Simulation summary

Crystal & Space group & Case & observed & Functional & Remark & Result \\
\hline
CoPt & P4/nmm & - & - & MEAM (force field) & - & lowest zone-center optical phonon frequency (negative if imaginary) 93.16 1/cm \\
Ba2HfNbO6 & I4/mmm & Se substituting for O, 1 in 18 & - & r2SCAN & doubtful: two programs disagree under PBEsol & substitution energy E$_{sub}$ 5.64 eV \\
Cs2Au2SnS4 & Fddd & neutral H interstitial, 36-atom cell & - & r2SCAN & - & maximum host-atom displacement Δr$_{max}$ 0.514 angstrom \\
HfZrSi2O8 & I-4 & - & - & PBEsol & - & volume per atom 9.7 Å³/atom \\
Sc2TiO5 & Cmcm & (001) surface, 10.0 Å film & - & LDA & - & E$_{vac}$ − E$_{VBM}$ 7.61 eV \\
digallium pentatelluride & I4/m, No. 87 & Ta$_{Te}$ center (3-fold site), substituted fraction x = 1/20 & - & PBEsol & doubtful: the moment doesn't fit the electron count, so bands are partly filled on this k-mesh & net spin magnetisation per cell 0.850 Bohr magnetons; highest spin moment of any atom 0.327 Bohr magnetons \\
InGa$_{2}$AlAs$_{4}$ & Pmm2, No. 25 & Al$_{In}$[0] center, supercell of 32 atoms & - & evGW@r2SCAN & - & calculated widest DOS gap near the Fermi level E$_{F}$ 1.458 eV; calculated energy of the lowest unoccupied state relative to the highest occupied state 1.458 eV \\
YNbSn & P4/nmm, No. 129 & - & - & MACE-MPA-0 (machine-learned potential) & without LO-TO splitting & highest-frequency Γ mode without LO–TO splitting 168 1/cm \\
Ir$_{2}$B$_{3}$ (10-10) surface & P6$_{3}$/mmc, No. 194 & slab thickness = 5.4 Å & - & PET-OMat-S (machine-learned potential) & - & specific surface energy 1.55 J m⁻² \\
PdZrAs$_{2}$ (100) surface & P4/nmm, No. 129 & slab thickness = 7.7 Å & - & PBEsol & - & WF 4.59 eV \\
VSnPtS$_{6}$ & Cm, No. 8 & - & - & r2SCAN+D3(BJ) & - & DOS near E$_{F}$ (about ±0.4 eV) 0.291 states/eV per atom; spin polarization P close to the Fermi level 65.98 %; highest spin moment of any atom 1.258 Bohr magnetons \\
Mo2ReSe6 & Cm & - & - & r2SCAN+SOC & - & DOS near E$_{F}$ (about ±0.2 eV) 0.447 states/eV per atom \\
Sn$_{4}$SbAs$_{2}$ & I-42m, No. 121 & - & - & PET-OMat-S (machine-learned potential) & - & volume per atom 31.5 Å³/atom \\
BaUTe$_{4}$ (100) surface & C2/m, No. 12 & slab thickness = 12.3 Å & - & r2SCAN & - & DOS near E$_{F}$ (about ±0.2 eV) 0.442 states/eV per atom; spin polarization P close to the Fermi level 69.90 %; highest spin moment of any atom 2.514 Bohr magnetons \\
In$_{7}$FeP$_{8}$ & P-4m2, No. 115 & two solute atoms far from each other & - & OFR2 & doubtful: it includes the strain energy of another functional's geometry & pair interaction energy (negative = attractive) 0.072 eV \\
Y$_{6}$Ga$_{6}$Se$_{2}$S & C2/m, No. 12 & - & - & r2SCAN & - & volume per atom 21.9 Å³/atom \\
TiMo$_{2}$TaS$_{8}$ & P-6m2, No. 187 & Ta$_{Mo}$[0] center, 36-atom cell, μ$_{i}$ = μ$_{i}$(pure element) & - & HSE06 & doubtful: it includes the strain energy of another functional's geometry & E$_{f}$ -0.86 eV \\
LiCaBi & Pnma, No. 62 & - & - & HSE06 & doubtful: it includes the strain energy of another functional's geometry & formation energy from the elements -0.93 eV atom⁻¹ \\
BaAgSeF (100) surface & P4/nmm, No. 129 & slab thickness = 4.3 Å & - & HSE06 & - & calculated minimum direct band gap 2.088 eV \\
SrGe2P2 & R-3m & S substituting for P, 1 in 14 & - & rev-vdW-DF2 & - & DOS near E$_{F}$ (about ±0.4 eV) 0.185 states/eV per atom \\
Sc$_{2}$InSi$_{2}$ & P4/mbm, No. 127 & - & - & PBEsol & - & volume per atom 18.2 Å³/atom \\
Cd3Zn2Se2Te3 & Imm2 & - & - & HSE12s & - & calculated minimum direct band gap 1.540 eV; m$_{h}$* (harmonic average over directions) 0.279 m₀ \\
SnGeSi$_{4}$ (100) surface & I-4m2, No. 119 & 6.0 Å thick hydrogen-passivated film & - & PET-OMat-S (machine-learned potential) & - & excess energy per unit surface area vs. the bulk and free H$_{2}$ molecules 0.121 J m⁻² \\
stannite Cu$_{2}$ZnSiTe$_{4}$ & I-42m, No. 121 & In$_{Si}$ center, substituted fraction x = 1/4 & - & r2SCAN+SOC & doubtful: it includes the strain energy of another functional's geometry & substitution energy E$_{sub}$ -0.88 eV \\
Hf$_{2}$MnRh (110) surface & Fm-3m, No. 225 & slab thickness = 9.0 Å & - & EV93 & - & calculated band gap 0.00 eV \\
Fe$_{4}$Pt$_{3}$Ni & P4/mmm, No. 123 & - & - & HSEsol & - & DOS near E$_{F}$ (about ±0.2 eV) 0.462 states/eV per atom; spin polarization P close to the Fermi level -54.95 %; highest spin moment of any atom 3.417 Bohr magnetons \\
BaH$_{5}$O$_{3}$Cl & P4/nmm, No. 129 & Y$_{Ba}$ center, substituted fraction x = 1/4 & - & r2SCAN+rVV10 & - & substitution energy E$_{sub}$ 2.75 eV \\
Pt$_{6}$Ni$_{5}$Al (100) surface & C2/m, No. 12 & slab thickness = 6.5 Å & - & r2SCAN & - & DOS near E$_{F}$ (about ±0.2 eV) 0.892 states/eV per atom; spin polarization P close to the Fermi level -52.16 %; highest spin moment of any atom 1.073 Bohr magnetons \\
Cu$_{2}$HgSnS$_{4}$ (110) surface & Pmn2$_{1}$, No. 31 & slab thickness = 10.1 Å & bulk Cu2HgSnS4 (I-42m): optical gap = 0.9 eV (at an unstated temperature) & r2SCAN & - & calculated band gap 0.58 eV \\
HgZnSe$_{2}$ (010) surface & Cm, No. 8 & slab thickness = 8.3 Å & - & r2SCAN & - & E$_{vac}$ − E$_{CBM}$ 4.38 eV \\
MgGa$_{8}$ & I4/mmm, No. 139 & - & - & SevenNet-l3i5 (machine-learned potential) & doubtful: it relaxed to a cell whose proportions differ from the given one's by over 8% & volume per atom 19.0 Å³/atom \\
VPdAu & I4mm, No. 107 & - & - & HSEsol & - & DOS near E$_{F}$ (about ±0.2 eV) 0.755 states/eV per atom; average Fermi velocity 4.163 10⁵ m/s \\